Computed values

Crystal; Space group; System; Functional; Remark; Atomic volume [Å³/atom]; measured
ordered In0.6Ga0.2Al0.2N; R3m, rhombohedral; -; PET-OMat-S (machine-learned potential); -; 14.1; -
CaSn2S3; I4/mmm; -; HISS; -; 24.1; -
Sc3AsS2Se4; Cm, monoclinic; +2.25% uniaxial strain parallel to [010]; r²SCAN+D3(BJ); -; 22.9; -
zinc dioxide (ZnO2); Pa-3, cubic; -; PBEsol+D3; -; 9.5; -
Al2BaAs2; R-3m, rhombohedral; -; DFT-r2SCAN; -; 26.4; -
Ra4As3PH4; R3m, rhombohedral; -; DFT-PBEsol; -; 27.0; -
ordered In0.25Ga0.75P0.25Sb0.75; P3m1, trigonal; -3% uniaxial strain parallel to [1-100]; r²SCAN+rVV10; -; 27.4; -
ZnPt2Sc; I4/mmm, tetragonal; -; DFT-r2SCAN; -; 15.6; -
CaLaPt4; Immm; -; DFT-r2SCAN; -; 22.3; -
Co2CdP2; I4/mmm, tetragonal; ε_biax = -0.75% in the (100) plane; DFT-HSE06; -; 12.8; -
Pt2Pd3Mg; P-3m1, trigonal; -; DFT-PBEsol; -; 15.0; -
V3Ti2C4; C2/m, monoclinic; pressurized to 12 GPa; r²SCAN+D3(BJ); -; 9.7; -
RuLaBa2O6; P-1, triclinic; -; DFT-HSE06; not the ground state; 15.5; volume = 15.59 Å³/atom (diffraction)
GaHgBr; P3m1, trigonal; -; vdW-DF-cx; -; 28.4; -
palladium diselenide (PdSe2); Pa-3, cubic; ε_biax = +1.5% in the (001) plane; OFR2; -; 19.9; unstrained PdSe2 (Pbca): volume = 21.20 Å³/atom (diffraction)
InV2HfC; P4/mmm, tetragonal; -; DFT-r2SCAN; -; 14.9; -
CaLi2Br4; C2/m, monoclinic; -; DFT-r2SCAN; -; 28.7; -
MgCuZnCdSe4; I-4; -; PET-OMAD-S (machine-learned potential); -; 23.9; -
Sn3SiGe4; Cm; +1.5% uniaxial strain along [001]; DFT-HSE06; -; 27.2; -
Cu2NiPt; P4/mmm, tetragonal; -; vdW-DF3-opt1; -; 12.2; -
wurtzite-derived MoZn3N4; -; -; PET-OMat-S (machine-learned potential); -; 12.5; volume = 12.33 Å³/atom (295 K, diffraction)
Zn2Mg2Sr; C2/m, monoclinic; -; WC; -; 23.9; -
AlAgRuMo5; Pmm2, orthorhombic; -; DFT-PBEsol; -; 15.0; -
ZrTiPt; P4/nmm; -; EAM (force field); -; 18.9; -
ordered CuAlSe0.5S1.5; Pm, monoclinic; -; DFT-r2SCAN; -; 24.4; -
SrCaO4; C2; -; r²SCAN+D3(BJ)-ATM; -; 13.7; -
Cd2CaSb2; P-3m1, trigonal; pressurized to 8 GPa; BEEF-vdW; -; 25.9; Cd2CaSb2 (P-3m1) at ambient pressure: volume = 28.44 Å³/atom (diffraction)
ZnSe; P42/mnm; -; LAK; -; 25.0; ZnSe (F-43m): volume = 22.55 Å³/atom (diffraction)
Ca2ThTe3S; Amm2; -; DFT-PBEsol; -; 33.3; -
ordered Ga0.5Al0.5P; R3m, rhombohedral; ε_biax = -0.75% in the (0001) plane; N12; -; 19.6; -
CuIn; P63/mmc; -1.5% uniaxial strain along [1-100]; r²SCAN+D3(BJ); -; 18.2; -
cadmium nitride (Cd3N2); C2/m, monoclinic; -; PET-MAD-S 1.6 (machine-learned potential); -; 15.1; -